{"compound": "VBa₃O₆", "space_group": "Cmc2₁, orthorhombic", "method": "HSE06 hybrid DFT", "calculated energy band gap [eV]": 1.13}
{"compound": "Zn₃Ca₃Te₂O₁₂", "space_group": "Ia3̄d, cubic", "method": "r2SCANh", "calculated energy band gap [eV]": 4.06}
{"compound": "zircon-type ScVO4", "space_group": "I41/amd", "measured": "optical gap 3.49 eV (77 K, lowest band of the luminescence excitation spectrum)", "method": "GW (G₀W₀@r2SCAN)", "calculated energy band gap [eV]": 4.68}
{"compound": "Tb₂BaTe₄", "space_group": "Pnma, orthorhombic", "method": "DD-RSH-CAM", "remark": "4f levels left out", "calculated energy band gap [eV]": 1.57}